Simulation summary

Mg<sub>4</sub>Se<sub>3</sub>Te in Cm, under uniaxial strain of +1% in the [010] direction, other dimensions fixed by r²SCAN => lowest q = 0 optical phonon frequency ν<sub>opt</sub> (minus sign if imaginary) 52.17 cm^-1, relative permittivity ε<sub>r</sub> (electronic contribution, averaged over directions) 4.457, static refractive index n(0) averaged over directions 2.111
rhombohedral lanthanum gallium oxide in R-3c by LDA (remark: doubtful: it includes the strain energy of another functional's geometry) => ΔH<sub>f</sub> -3.1 eV atom⁻¹
Na<sub>2</sub>ZnSiSe<sub>2</sub>S<sub>2</sub> in C2 by GGA-PBEsol => directionally averaged hole effective mass (harmonic mean) 0.584 m0, shear modulus (VRH average) 13.33 GPa, isotropic Young's modulus in the Voigt–Reuss–Hill (VRH) scheme 34.64 GPa, ν<sub>VRH</sub> 0.299, isotropic aggregate V<sub>P</sub> 3.760 km/s
SrAl<sub>2</sub>P<sub>2</sub> in R-3m by HSE => computed E<sub>g</sub>^dir 2.031 eV
Fe<sub>5</sub>Ni in P4/mmm by HSE (remark: not the ground state) => DOS near E<sub>F</sub> (about ±0.2 eV) 0.392 states/eV per atom, electron spin polarization in an energy window around E<sub>F</sub> -40.42 %, maximum atom-resolved spin moment 3.229 μ_B
ScCu<sub>3</sub>Ga<sub>2</sub>O<sub>6</sub> in P-3m1, with the lattice vectors of ScCu<sub>3</sub>In<sub>2</sub>O<sub>6</sub> by HISS => computed energy band gap 2.4 eV
TaNb<sub>5</sub>N<sub>6</sub> in R32 by OFR2 => DOS near E<sub>F</sub> (about ±0.4 eV) 0.130 states/eV per atom
Ba3Y4O9 in R-3, on the lattice of Ba3In4O9 by LDA => computed energy band gap 3.8 eV [expt.: unstrained Ba3Y4O9 (R3): band gap 5.59 eV (powder, diffuse reflectance)]